FeOCl-type ZrNBr: calculated and measured properties

### Volume
| source | value | notes |
|---|---|---|
| hybrid DFT (HSE06) | 23.95 Å³/atom | calculated |
| PBE+D3(BJ) | 21.38 Å³/atom | calculated |
| DFT (PBE) | 24.64 Å³/atom | calculated |
| optB86b-vdW | 21.58 Å³/atom | calculated |
| HSE06+D3 | 20.67 Å³/atom | calculated |
| DFT-LDA | 20.48 Å³/atom | calculated |
| DFT (r2SCAN) | 22.44 Å³/atom | calculated |
| r2SCAN+D4 | 21.83 Å³/atom | calculated |
| MACE-MPA-0+D3(BJ) (machine-learned potential) | 21.12 Å³/atom | calculated |
| PET-OMAD-S+D3(BJ) (machine-learned potential) | 20.11 Å³/atom | calculated |
| rev-vdW-DF2 | 21.63 Å³/atom | calculated |
| HSE06+D3(BJ) | 20.63 Å³/atom | calculated |
| r2SCAN+D3(BJ) | 21.49 Å³/atom | calculated |
| r2SCAN+D3 | 21.51 Å³/atom | calculated |
| lab | 21.37 Å³/atom | diffraction |